First-principles data

- Ga7P5Sb2 (space group #160), -0.75% biaxial strain in the (10-10) plane: SevenNet-l3i5 (machine-learned potential) mean atomic volume 22.9 A^3/atom
- IrTa2 (space group #139), +1% uniaxial strain along [001]: MS2 mean atomic volume 16.5 A^3/atom
- ilmenite-type zinc metastannate (space group #148): DFT (LDA) mean atomic volume 11.1 A^3/atom
- Mn2Se4Sn (space group #121): DFT-r2SCAN mean atomic volume 27.5 A^3/atom
- GdPd2Sn3 (space group #57): PBE+U mean atomic volume 22.6 A^3/atom
- AlInVZr (space group #99): r2SCAN+SOC mean atomic volume 18.0 A^3/atom
- Hf11Ru (space group #71): DFT-r2SCAN mean atomic volume 21.3 A^3/atom
- 1T-HfTe2 (space group P-3m1), +0.8% uniaxial strain along [11-20]: DFT (LDA) mean atomic volume 28.0 A^3/atom
- Ag2Cu2Pd3 (space group #12): DFT-r2SCAN mean atomic volume 14.6 A^3/atom
- CrB-type zirconium monosilicide, -2% uniaxial strain along [001]: r2SCAN+D3(BJ) mean atomic volume 17.2 A^3/atom [expt.: unstrained ZrSi (Cmcm): volume = 17.49 Å³/atom (diffraction)]
- CdCu2GeSe2Te2 (space group #1): PET-MAD-S 1.6 (machine-learned potential) mean atomic volume 25.8 A^3/atom
- PtSSe (space group #156): rev-vdW-DF2 mean atomic volume 19.3 A^3/atom